First-principles data

Q: What does rVV10 give for Hf3Zr2S3Se7 in No. 156?
A: The formation enthalpy is -1.41 eV atom⁻¹.

Task: estimate the PBE result for HfWSi (hafnium tungsten silicide) in No. 216.
Answer: formation enthalpy 0.59 eV atom⁻¹

Q: What does PW91 give for ordered Hf0.5Zr0.5O2 in No. 59?
A: The formation enthalpy is -3.53 eV atom⁻¹.

Q: What does PBE give for PtSi in P63/mmc (remark: doubtful: it includes the strain energy of another functional's geometry)?
A: The formation enthalpy is -0.54 eV atom⁻¹.
Measurements on PtSi (Pnma) find a formation enthalpy of -120 kJ/mol, or -0.62 eV/atom (298.15 K).

Task: estimate the PBEsol result for Pb2GeSn in P-4m2.
Answer: formation enthalpy 0.25 eV atom⁻¹

Task: estimate the r2SCAN result for B2NP in No. 156 (remark: doubtful: it includes the strain energy of another functional's geometry).
Answer: formation enthalpy 0.04 eV atom⁻¹

Q: What does PBEsol give for intermetallic MnPtNi6 in No. 123?
A: The formation enthalpy is -0.06 eV atom⁻¹.

Task: estimate the WC result for RbLiNb2O6 (rubidium lithium niobium oxide) in No. 146 (remark: doubtful: it includes the strain energy of another functional's geometry).
Answer: formation enthalpy -2.59 eV atom⁻¹

Q: What does MACE-MPA-0 (machine-learned potential) give for Pt2Mo2SeTe7 in No. 6 (remark: doubtful: it includes the strain energy of another functional's geometry)?
A: The formation enthalpy is -0.28 eV atom⁻¹.

Task: estimate the PBE result for Lu12Cr2Sn3 in I4/mmm.
Answer: formation enthalpy -0.23 eV atom⁻¹

Q: What does rev-vdW-DF2 give for ZnGeO3 in R3m?
A: The formation enthalpy is -1.43 eV atom⁻¹.

Task: estimate the r2SCAN result for HfZr2GeO8 in No. 21.
Answer: formation enthalpy -3.25 eV atom⁻¹